Computed values

ScAuAg [I4mm] was studied in PET-OMat-S (machine-learned potential), where its VRH shear modulus G equals 42.63 GPa, its Hill-averaged Young's modulus equals 112.1 GPa, its elastic constant C11 equals 124.3 GPa, its elastic constant C12 equals 93.13 GPa, its elastic constant C13 equals 72.95 GPa and its elastic constant C33 equals 185.0 GPa.
CdHgZn2TeSe3 [Pm] was studied in PET-MAD-S 1.6 (machine-learned potential), where its VRH shear modulus G equals 18.44 GPa, its Hill-averaged Young's modulus equals 49.11 GPa, its frequency of the highest optical mode at Γ in the computed cell equals 196.0 cm^-1, its ΔE_mix vs. Pm CdHgZn2Te4 and Pm CdHgZn2Se4 equals 22.83 meV per atom, its Voigt-Reuss-Hill Poisson ratio ν_VRH equals 0.331 and its longitudinal wave velocity of the polycrystalline aggregate equals 3.451 km s⁻¹.
Ca2ZnNBi [P21/m] was studied in r²SCAN, where its VRH shear modulus G equals 32.03 GPa, its Hill-averaged Young's modulus equals 79.67 GPa, its Voigt-Reuss-Hill Poisson ratio ν_VRH equals 0.243, its longitudinal wave velocity of the polycrystalline aggregate equals 4.180 km s⁻¹, its speed of sound (shear waves, polycrystal) equals 2.434 km s⁻¹ and its Debye characteristic temperature from elastic data equals 284.2 K.
Cs2K2Zn4Sb3P [Cm] was studied in PET-MAD-S 1.6 (machine-learned potential), where its VRH shear modulus G equals 21.42 GPa, its Hill-averaged Young's modulus equals 51.69 GPa, its frequency of the highest optical mode at Γ in the computed cell equals 283.9 cm^-1, its ΔE_mix vs. P-3m1 CsKZn2Sb2 and P-3m1 CsKZn2P2 equals 27.87 meV per atom, its Voigt-Reuss-Hill Poisson ratio ν_VRH equals 0.206 and its longitudinal wave velocity of the polycrystalline aggregate equals 3.635 km s⁻¹.
Within PET-OMat-S (machine-learned potential), La2YB6 [R-3m] is found to have a VRH shear modulus G of 115.3 GPa, a Hill-averaged Young's modulus of 259.3 GPa, a frequency of the highest optical mode at Γ in the computed cell of 607.4 cm^-1, a ΔE_mix vs. P6/mmm YB2 and P6/mmm LaB2 of 50.27 meV per atom, a Voigt-Reuss-Hill Poisson ratio ν_VRH of 0.124 and a longitudinal wave velocity of the polycrystalline aggregate of 6.684 km s⁻¹.
Within PET-MAD-S 1.6 (machine-learned potential), SrPS4 [P-1] is found to have a VRH shear modulus G of 10.00 GPa, a Hill-averaged Young's modulus of 26.14 GPa, a Voigt-Reuss-Hill Poisson ratio ν_VRH of 0.307, a longitudinal wave velocity of the polycrystalline aggregate of 3.653 km s⁻¹, a speed of sound (shear waves, polycrystal) of 1.927 km s⁻¹ and a Debye characteristic temperature from elastic data of 218.3 K.
Within SevenNet-0 (machine-learned potential), W [Im-3m] is found to have a VRH shear modulus G of 31.35 GPa, a Hill-averaged Young's modulus of 90.88 GPa, an elastic constant C11 of 366.9 GPa, an elastic constant C12 of 267.1 GPa, an elastic constant C44 of 22.75 GPa and a Voigt-Reuss-Hill Poisson ratio ν_VRH of 0.450. As measured, it has a shear modulus of 150 GPa (soft), a Young's modulus of 410 GPa (wire), a C11 of 515 GPa (single crystal), a C12 of 198 GPa (cubic, single crystal, 293 K), a C44 of 151 GPa (bcc, single crystal, 298 K) and a Poisson's ratio of 0.29 (bcc).
Sr3Mg2Cd2La [I4mm] was studied in PET-MAD-S 1.6 (machine-learned potential), where its VRH shear modulus G equals 14.73 GPa, its Hill-averaged Young's modulus equals 37.02 GPa, its frequency of the highest optical mode at Γ in the computed cell equals 185.5 cm^-1, its ΔE_mix vs. P4/mmm Sr3Mg4La and P4/mmm Sr3Cd4La equals 8.776 meV per atom, its Voigt-Reuss-Hill Poisson ratio ν_VRH equals 0.256 and its longitudinal wave velocity of the polycrystalline aggregate equals 3.274 km s⁻¹.
Within r²SCAN, Cd4AtCl7 [P1] is found to have a VRH shear modulus G of 2.54 GPa, a Hill-averaged Young's modulus of 6.62 GPa, a frequency of the highest optical mode at Γ in the computed cell of 273.5 cm^-1, a Voigt-Reuss-Hill Poisson ratio ν_VRH of 0.301, a longitudinal wave velocity of the polycrystalline aggregate of 1.547 km s⁻¹ and a speed of sound (shear waves, polycrystal) of 0.825 km s⁻¹.
Within r²SCAN, Ba3As2Sb [P-62m] is found to have a VRH shear modulus G of 15.83 GPa, a Hill-averaged Young's modulus of 41.06 GPa, an elastic constant C11 of 55.33 GPa, an elastic constant C12 of 28.52 GPa, an elastic constant C13 of 21.25 GPa and an elastic constant C33 of 51.50 GPa.
Within PET-OMat-S (machine-learned potential), Hf3Ti2C2N3 [Imm2] is found to have a VRH shear modulus G of 162.8 GPa, a Hill-averaged Young's modulus of 399.6 GPa, a Voigt-Reuss-Hill Poisson ratio ν_VRH of 0.228, a longitudinal wave velocity of the polycrystalline aggregate of 6.691 km s⁻¹, a speed of sound (shear waves, polycrystal) of 3.974 km s⁻¹ and a Debye characteristic temperature from elastic data of 585.0 K. Experiment gives Hf3Ti2C2N3 (alloy, Fm-3m) a Poisson's ratio of 0.2 (sound velocity).
RbNaMgO2 [C2/c] was studied in GGA-PBEsol, where its VRH shear modulus G equals 15.47 GPa, its Hill-averaged Young's modulus equals 42.34 GPa, its Voigt-Reuss-Hill Poisson ratio ν_VRH equals 0.368, its longitudinal wave velocity of the polycrystalline aggregate equals 4.636 km s⁻¹ and its speed of sound (shear waves, polycrystal) equals 2.116 km s⁻¹.